First-principles data

Measurements on C (P63/mmc) find a work function of 4.8 eV (film, 7 layers, Kelvin probe force microscopy in ultra-high vacuum). A 2D slab of C (carbon) (R-3m) (1-layer slab) was studied in r2SCAN+rVV10 (remark: doubtful), where its electron work function equals 4.27 eV.

a (110)-oriented CoCuAl surface (F-43m) (film thickness 7.8 Å) was studied in PBE, where its electron work function equals 4.08 eV.

A sheet of ScTaS6 (Pm) (1 layer) was studied in r2SCAN (remark: doubtful), where its electron work function equals 4.39 eV.

Br substituting for Te (3-fold site) in a sheet of Bi2Te3 (4.76% Br) was studied in PBEsol (remark: doubtful), where its electron work function equals 4.11 eV.

Within r2SCAN, the (100) surface of YAlGe (Cmcm) (8.1 Å film) is found to have an electron work function of 3.55 eV.

a (110)-oriented WGeSi surface (I4mm) (film thickness 11.5 Å) was studied in r2SCAN, where its electron work function equals 4.29 eV.

Within PBEsol, the (10-10) surface of delafossite CuInO2 (R-3m) (4.8 Å film) is found to have an electron work function of 5.58 eV.

When AlN (P63mc) is measured, the work function is 4.7 eV. Within PBE, a (110)-oriented B1 aluminum nitride surface (film thickness 4.3 Å) is found to have an electron work function of 4.30 eV.

a (11-20)-oriented GaVC2 surface (P3m1) (film thickness 5.1 Å) was studied in PBEsol, where its electron work function equals 4.41 eV.

The (10-10) surface plane of MoP (molybdenum phosphide) (P6_3/mmc) (film thickness 8.3 Å) was studied in LDA, where its electron work function equals 5.01 eV.

a (110)-oriented Nb2WMo2 surface (C2/m) (film thickness 8.5 Å) was studied in r2SCAN, where its electron work function equals 4.16 eV.

Within PBEsol, a (001)-oriented WAl12 surface (Im-3) (film thickness 7.5 Å) is found to have an electron work function of 4.11 eV.

A (10-11)-oriented film of TiO (titanium monoxide) (approximately 7 Å thick, with S on the outermost O sites) was studied in LDA, where its electron work function equals 4.46 eV.

Within PW91, a (11-20)-oriented TaNbC2 surface (P-6m2) (film thickness 4.7 Å) is found to have an electron work function of 4.22 eV.

The (010) surface of orthorhombic NiGe (Pnma) (7.0 Å film) was studied in PBE, where its electron work function equals 4.55 eV.

A 2D slab of W2Zr2S6TeSe was studied in PBE (remark: doubtful), where its electron work function equals 5.45 eV.

Within r2SCAN+D3(BJ), a 2D slab of MoSSe (P3m1) (5-layer slab) (remark: doubtful) is found to have an electron work function of 3.81 eV.

In the lab, Cu (Fm-3m) shows a work function of 4.7 eV (approximate value, photoelectric). a (0001)-oriented dhcp copper surface (film thickness 10.5 Å) was studied in PBE+D3, where its electron work function equals 4.80 eV.

A (10-11) film of Sb (about 11 Å thick, with In for the outermost Sb) was studied in PBEsol (remark: doubtful: a label or description may not fit the structure that was computed), where its electron work function equals 3.55 eV.

a (110)-oriented HfTi2 surface (C2/m) (film thickness 8.8 Å) was studied in PBE, where its electron work function equals 3.55 eV.

a (100)-oriented Pt3Au2Cu surface (C2/m) (film thickness 4.2 Å) was studied in PBE, where its electron work function equals 5.33 eV.

Within PBE, a (10-10)-oriented TiWGe surface (P-62m) (film thickness 12.1 Å) is found to have an electron work function of 4.28 eV.

Within LDA, a (001)-oriented PtCu4 surface (Immm) (film thickness 13.2 Å) is found to have an electron work function of 4.31 eV.

Within PBE, the (11-20) surface of Si3C2Sn (P3m1) (5.3 Å film) is found to have an electron work function of 4.63 eV.